Computed values

* cubic H₆RbRuY (F4̄3m, #216): MACE-MPA-0 (machine-learned potential) formation energy -0.36 eV/atom
* tetragonal ordered Cd₀.₂₅Zn₀.₇₅Te (P4̄m2, #115), -0.8% equibiaxial strain in (001): GGA-PBEsol (remark: without LO-TO splitting) highest zone-center phonon 195 cm-1
* cubic cadmium(II) oxide (CdO) (Fm3̄m, #225), uniaxially strained by -2.4% along [001]: DFT-LDA volume 12.5 Å³/atom [measured: unstrained CdO (Fm-3m): volume = 12.95 Å³/atom (diffraction)]
* monoclinic indium tantalate (InTaO₄) (C2/m, #12), in the InVO₄ lattice: GGA-PBEsol lowest optical phonon at the zone centre (negative if imaginary) -69.51 cm⁻¹, mean electronic relative permittivity 3.843, long-wavelength refractive index (mean over directions) 1.960
* cubic Al₃Ru (Pm3̄n, #223): GGA-PBEsol density of states within about 0.2 eV of the Fermi level 0.365 states/eV per atom, shear modulus (Hill average) 90.58 GPa, Young's modulus (Hill average) 226.8 GPa, elastic constant C11 323.8 GPa, elastic constant C12 66.44 GPa, elastic constant C44 71.39 GPa
* monoclinic Ag₃BiO₆Tl₂ (C2/m, #12): mBEEF theoretical band gap 1.29 eV
* Pb4SSe2Te (Cmmm): r²SCAN (remark: doubtful) electron effective mass 0.15 m_e
* monoclinic ordered MnCd₀.₅Hg₀.₅S₁.₅Se₀.₅ (Pm, #6): MACE-MPA-0 (machine-learned potential) (remark: not the ground state) bulk modulus 46 GPa
* alpha-quartz SiO2 (P3221): DD-RSH-CAM theoretical smallest direct gap 11.24 eV [measured: SiO2 (P42/mnm): optical gap = 8.75 eV (single crystal, 290 K, optical absorption threshold)]
* tetragonal BaGaOSr₂ (P4/mmm, #123): HSE bulk modulus 38 GPa
* orthorhombic AsIn₂O₈W (Cmmm, #65), in the WIn₂SbO₈ lattice: HSE density of states within about 0.4 eV of the Fermi level 0.088 states/eV per atom
* Na2LiRhH6 (P-3m1), -0.8% biaxial strain in the (0001) plane: PET-MAD-S 1.6 (machine-learned potential) lowest optical phonon at the zone centre (negative if imaginary) 133.9 cm⁻¹
* GaAl4N2Sb3 (I-4m2): HSE theoretical band gap 0.00 eV
* tetragonal AlLaPtSi₂ (I4mm, #107): HSE volume 18.9 Å³/atom
* triclinic F₆K₃Zn (P1̄, #2): r²SCAN+D3(BJ) volume 16.0 Å³/atom
* rhombohedral CoF₆Pt (R3̄, #148), P = 3 GPa: GGA-PBEsol largest spin moment on one atom 2.581 μB
* Sn3Ge2C (I-4m2): PET-OMAD-S (machine-learned potential) lowest optical phonon at the zone centre (negative if imaginary) 43.92 cm⁻¹
* triclinic Ge₅O₁₂Si (P1, #1): r²SCAN static dielectric constant 5.9
* monoclinic BrCl₃Fr₆H₂ (Cm, #8), +3% equibiaxial strain in (100): r²SCAN longest distance from Cl to its first shell of neighbours 3.611 Å, strain normal to the (100) plane -3.570 %
* hexagonal lanthanum(III) oxide (P3̄m1, #164): r²SCAN lowest optical phonon at the zone centre (negative if imaginary) 102.2 cm⁻¹, mean lattice thermal conductivity at 300 K 4.191 W/(m K), lattice thermal conductivity across the c axis at 300 K 4.223 W/(m K), lattice thermal conductivity along the c axis at 300 K 4.128 W/(m K), mean lattice thermal conductivity at 300 K with a single isotope of each element 4.192 W/(m K)
* trigonal H₆K₂NaRh (P3̄m1, #164): HSE electron effective mass 0.74 m_e
* Ba2PbSnSe3S (Pm): GGA-PBEsol (remark: without LO-TO splitting) highest zone-center phonon 189 cm-1
* Rb2PbAs2 (Ibam): PET-OMat-S (machine-learned potential) bulk modulus 15 GPa
* Zr3Pd4Bi3As (I222): r²SCAN formation energy -0.63 eV/atom
* HfSn3S8 (R-3m): GGA-PBEsol lowest optical phonon at the zone centre (negative if imaginary) 29.82 cm⁻¹, mean lattice thermal conductivity at 300 K 2.500 W/(m K), lattice thermal conductivity across the c axis at 300 K 2.340 W/(m K), lattice thermal conductivity along the c axis at 300 K 2.819 W/(m K), mean lattice thermal conductivity at 300 K with a single isotope of each element 2.522 W/(m K)
* hexagonal AuZn₅ (P6̄2m, #189), P = 10 GPa: GGA-PBEsol (remark: without LO-TO splitting) highest zone-center phonon 242 cm-1
* tetragonal AsLi₂O₄Tl (I4̄2m, #121): SevenNet-0 (machine-learned potential) bulk modulus 44 GPa
* tetragonal Ba₃Hf₂O₇ (I4/mmm, #139): r²SCAN+D3(BJ)-ATM lowest optical phonon at the zone centre (negative if imaginary) 64.88 cm⁻¹, mean electronic relative permittivity 4.169, long-wavelength refractive index (mean over directions) 2.042, birefringence (extraordinary less ordinary index) 0.012
* hexagonal LaPtZn (P6̄m2, #187): r²SCAN formation energy -0.94 eV/atom
* Al6As5N (P31m): PET-OMat-S+D3(BJ) (machine-learned potential) formation energy -0.51 eV/atom
* cubic Cu₂Si (Fm3̄m, #225): DFT-LDA volume 13.2 Å³/atom
* trigonal ordered Rb₀.₅K₀.₅AgSe (P3̄m1, #164): optPBE-vdW bulk modulus 28 GPa